With r2SCAN, we obtain for cubic HgGa2 (#225) a cell volume per atom of 21.9 Å^3/atom.
With r2SCAN, we obtain for TaC (P-62m) a cell volume per atom of 12.1 Å^3/atom. Experimentally, TaC (Fm-3m) has a volume of 11.04 Å³/atom (diffraction).
Calculations on cubic KH (#225) with PBEsol yield a cell volume per atom of 22.0 Å^3/atom. In experiments on it, the volume is 23.15 Å³/atom (diffraction).
With SevenNet-l3i5 (machine-learned potential), we obtain for monoclinic CuLaO2 (#12) a cell volume per atom of 18.3 Å^3/atom. Experiment gives CuLaO2 (R-3m) a volume of 18.10 Å³/atom (diffraction).
Calculations on cubic ScN with r2SCAN yield a cell volume per atom of 11.4 Å^3/atom. Measurements on it find a volume of 10.94 Å³/atom (diffraction).
With r2SCAN, we obtain for HfTaNb2C4 (I-4m2) a cell volume per atom of 11.5 Å^3/atom.
With PET-OMAD-S (machine-learned potential), we obtain for cubic Sr3PbTe4 (#221) a cell volume per atom of 35.4 Å^3/atom.
Calculations on magnesite (MgCO3) (#167) with r2SCAN yield a cell volume per atom of 9.2 Å^3/atom. Measurements on it find a volume of 9.32 Å³/atom (diffraction).
With PET-OMAD-S (machine-learned potential), we obtain for tetragonal CaBe2N2 (#140) a cell volume per atom of 10.3 Å^3/atom. In the lab, CaBe2N2 (I4/mcm) shows a volume of 10.64 Å³/atom (diffraction).
With LDA, we obtain for NaN3 (R-3m) (+1% uniaxial strain along [0001]) a cell volume per atom of 13.3 Å^3/atom.
With PBEsol, we obtain for breithauptite (NiSb) a cell volume per atom of 16.8 Å^3/atom. Experiment gives it a volume of 17.28 Å³/atom (diffraction).
With PBEsol, we obtain for antifluorite Mg2Pb a cell volume per atom of 26.5 Å^3/atom. In experiments on it, the volume is 26.62 Å³/atom (diffraction).
Calculations on hexagonal HfB2 (at 5 GPa) with PBE yield a cell volume per atom of 9.8 Å^3/atom. Measurements on HfB2 (P6/mmm) at ambient pressure find a volume of 9.90 Å³/atom (diffraction).
With RPBE, we obtain for cubic Na (#229) a cell volume per atom of 38.6 Å^3/atom. In the lab, it shows a volume of 37.98 Å³/atom (78 K, diffraction).
Calculations on rock-salt LiCl (#225) (at 6 GPa) with PBE yield a cell volume per atom of 14.9 Å^3/atom. Measurements on LiCl (Fm-3m) at ambient pressure find a volume of 17.00 Å³/atom (diffraction).
With PET-MAD-S 1.6 (machine-learned potential), we obtain for zinc-blende ZnS (F-43m) (-0.5% uniaxial strain along [111]) a cell volume per atom of 19.5 Å^3/atom. When unstrained ZnS (F-43m) is measured, the volume is 19.09 Å³/atom (diffraction).